First-principles data

rutile-type manganese(II) fluoride | HSE03 | calculated bandgap 4.60 eV [observed: band gap 9.0 eV (rutile)]
CuPt-ordered GaP0.5As0.5 | GGA-PBE | calculated bandgap 0.72 eV [observed: GaP0.5As0.5 (alloy, F-43m): band gap 2.0 eV (300 K)]
NbZr3O8 in P-4m2, at 3 GPa | revPBE | calculated bandgap 0.00 eV
Mg2 O6 Ti1 Zr1 in I4mm | r²SCAN | calculated bandgap 3.51 eV
ordered Mg0.75Cd0.25O in Cm, at 6 GPa | HSE06@PBE | calculated bandgap 2.94 eV
Cl6 Te1 Tl2 in Fm-3m | GGA-PBEsol | calculated bandgap 2.19 eV
Au1 Cl1 I1 Li1 in Pmm2 | HSE06@PBE | calculated bandgap 2.21 eV
Mo2 Nb1 S8 W1 in Pmm2, -3% biaxial strain in the (010) plane, other dimensions held | PBE+D3(BJ) | calculated bandgap 0.00 eV
Co2 Mo1 in Fd-3m | WC | calculated bandgap 0.00 eV
Li1 Na1 Nb1 O6 Ta1 in R3, +0.5% uniaxial strain along [1-100] | PBE0@PBE | calculated bandgap 5.78 eV
Hg3 Pb2 S5 in I-4m2, -3% biaxial strain in the (001) plane | GGA-PBEsol | calculated bandgap 0.54 eV
Tl3AsSe2S in Cm, +0.75% biaxial strain in the (001) plane | HSE06@PBE | calculated bandgap 0.77 eV
O4 P1 V1 in Cmmm | r²SCAN (remark: not the ground state) | calculated bandgap 0.00 eV
As1 Au1 K2 in Cmcm, -2% biaxial strain in the (001) plane | HSE06@PBE | calculated bandgap 1.53 eV
Cd1 S1 Se1 Zn1 in P3m1, +2% biaxial strain in the (0001) plane | HSE06@PBE | calculated bandgap 1.47 eV [observed: Cd0.5Zn0.5S0.5Se0.5 (wurtzite, P63mc): band gap 2.43 eV (film, 300 K, optical transmission)]
Al1 Ga2 N4 Sc1 in P-42m, at 12 GPa | GW (G₀W₀@PBE) | calculated bandgap 4.08 eV
C11 Si1 in Cm | GGA-PBE | calculated bandgap 2.06 eV
W2SSe3, sheet | r²SCAN | calculated bandgap 1.70 eV
O6 Pb2 Sn1 Ti1 in Fm-3m | PBE+U | calculated bandgap 2.52 eV
tetragonal strontium bismuth tantalate, at 2 GPa | mBJ | calculated bandgap 3.49 eV [observed: SrBi2Ta2O9 (Cmc21) at ambient pressure: band gap 3.94 eV (photoconductivity)]
Bi5 Cd1 in P-62m, at 6 GPa | GGA-PBEsol | calculated bandgap 0.00 eV
In3GaSb4 in R3m | r²SCAN | calculated bandgap 0.00 eV
Pt3 S1 Se5 in P3m1, -1.5% uniaxial strain along [11-20], other dimensions held | PBE+D3(BJ) | calculated bandgap 0.00 eV
Co1 Hf1 Ni1 Si2 in I-4m2, +1.2% biaxial strain in the (001) plane | GGA-PBEsol | calculated bandgap 0.00 eV
In2Sb2S3Se3 in R3m, at 1 GPa | r²SCAN | calculated bandgap 0.90 eV
C2 Nb1 Si1 in Pm | SCAN | calculated bandgap 0.00 eV
ordered AlSe0.5S0.5, two-dimensional crystal | GGA-PBEsol | calculated bandgap 2.00 eV
Mo1 Se1 Ta1 Te3, two-dimensional crystal, +2% uniaxial strain in its plane, at right angles to a shortest lattice vector, other dimensions held | GGA-PBEsol | calculated bandgap 0.00 eV
CdHgSSe in R3m, -3% biaxial strain in the (0001) plane | HSE | calculated bandgap 0.76 eV
Ba1 F1 I1 in F-43m, at 4 GPa | HSE06@PBE | calculated bandgap 6.49 eV
Cs2TiBr3I3 in R3m | TPSS | calculated bandgap 1.12 eV
MgF2 (magnesium fluoride) in Pa-3 | HSE06@PBE | calculated bandgap 9.67 eV [observed: MgF2 (P42/mnm): band gap 12.4 eV (reflectance)]